| formula | symmetry | case | method | remark | result | experiment |
|---|---|---|---|---|---|---|
| LaAlO3 | I4/mcm | - | GGA-PBEsol | - | density 6.588 g/cm³; mean distance to the nearest neighbour 2.022 Å; lattice constant a 5.329 Å; lattice constant c 7.593 Å; mean distance from the La site to its 4 nearest neighbours 2.515 Å | LaAlO3 (rhombohedral perovskite, R-3c): density 6.51 g/cm³ |
| face-centered cubic Co | - | ferromagnetic | PW91 | - | density of states within about 0.4 eV of the Fermi level 1.138 states/eV per atom; spin polarisation near the Fermi level -67.66 %; largest spin moment on one atom 1.727 μB; Drude plasma energy (mean over directions) 7.454 eV; resistivity times mean free path, ρλ (mean over directions) 4.570 10⁻¹⁶ Ω m² | Co (P63/mmc): plasma energy 3.97 eV (Drude fit by eye to infrared optical constants), product of resistivity and mean free path 12.2 10⁻¹⁶ Ω m² (film, by Fuchs' model, Fuchs-Sondheimer fit of resistivity against thickness); Co (cubic close-packed (fcc), nanocrystalline, Fm-3m): ordered moment 1.8 μB (film, 21.6 nm, for Co, 300 K, SQUID magnetometry) |
| Y2Sc2AlInN6 | P2/m | - | HSE06 | - | calculated smallest direct gap 1.969 eV | - |
| ilmenite MgTiO3 | - | lattice parameters set to MgGeO3 values | rigid-ion Morse (force field) | - | shear modulus (Hill average) 97.71 GPa; Young's modulus (Hill average) 256.0 GPa; elastic constant C11 399.7 GPa; elastic constant C12 179.1 GPa; elastic constant C13 133.6 GPa; elastic constant C33 342.3 GPa | - |
| ScInN2 | P4/mmm | +1% uniaxial strain along [001] | GGA-PBEsol | - | energy relative to the unstrained cell 0.890 meV/atom; uniaxial stress, positive in tension 2.273 GPa | - |
| Sn3Ge5Se7Te | Pm | +5.4% shear strain between [100] and [010] | HSE06@PBE | - | calculated band gap 0.92 eV | - |
| Mg3Sb2 | P-3m1 | (10-10) biaxial strain, ε = -2% | SevenNet-0+D3(BJ) (machine-learned potential) | - | energy relative to the unstrained cell 3.730 meV/atom; mean in-plane stress, positive in tension -1.213 GPa | - |
| In2AlPAs2 | Cm | external pressure of 4.5 GPa | LDA | - | longest distance from In to its first shell of neighbours 2.565 Å; change in volume -5.577 % | - |
| ordered In0.5Ga0.5N | P3m1 | under uniaxial strain of +2.4% in the [1-100] direction | GGA-PBE | - | mean transverse strain -0.610 % | - |
| BiSbTe3 | P2/m | uniaxial ε_[010] = +3%, ε⊥ = 0 | HSEsol | - | calculated band gap 0.38 eV | - |
| CaRuO2S | P4/mmm | - | MACE-MPA-0 (machine-learned potential) | - | elastic constant C44 11.58 GPa; Poisson's ratio (Hill average) 0.336 | - |
| ordered AgAl0.5Ga0.5Te2 | I-4 | - | LDA | - | mean electron mass 0.07 electron masses | - |
| Mg2AgCd | Fm-3m | external pressure of 8 GPa | r²SCAN | - | density of states within about 0.2 eV of the Fermi level 0.233 states/eV per atom; mean Fermi velocity 13.80 10⁵ m/s | - |
| PtCuTe2 | P4/mmm | - | PET-OMat-S (machine-learned potential) | - | shear modulus (Hill average) 18.53 GPa; Young's modulus (Hill average) 52.03 GPa; elastic constant C11 114.3 GPa; elastic constant C12 109.7 GPa; elastic constant C13 47.29 GPa; elastic constant C33 177.7 GPa | - |
| SnO2 | Fd-3m | - | GGA-PBEsol | - | volume 29.9 Å³ per atom | SnO2 (P42/mnm): volume 11.92 Å³/atom (diffraction) |
| HfTiGe2 | Pmma | -0.75% biaxial strain in the (001) plane | LDA | - | density of states within about 0.2 eV of the Fermi level 0.427 states/eV per atom; energy relative to the unstrained cell 1.561 meV/atom; mean in-plane stress, positive in tension -2.192 GPa | - |
| CsLiCrO4 | F-43m | (111) biaxial strain, ε = +3% | GGA-PBEsol | doubtful | hole mass (harmonic mean over directions) 2.625 m_e | - |
| ordered Ga0.75Al0.25P0.875As0.125 | P3m1 | +2.25% biaxial strain parallel to (0001), zero out-of-plane strain | HSE06@PBE | - | calculated band gap 1.79 eV | - |
| CoBr2 | P-3m1 | - | GGA-PBEsol | - | net moment 1.00 μB per atom | - |
| Ni2In-type Rb2S | P63/mmc | - | GGA-PBEsol | - | energy of formation -0.97 eV per atom | Rb2S (Fm-3m): formation enthalpy -361 kJ/mol (298 K) |
| Na2BaMgP2O8 | P-3 | - | GGA-PBE | - | static permittivity 11.1 | - |
| PbBi2Te4 | - | sheet | r²SCAN | - | electron affinity 4.33 eV | - |
| WTe2 | - | 2D slab | PBE+SOC | - | calculated smallest direct gap 0.735 eV | - |
| ordered Sn0.5Si0.5C | P3m1 | - | SevenNet-l3i5 (machine-learned potential) | - | volume 13.2 Å³ per atom | - |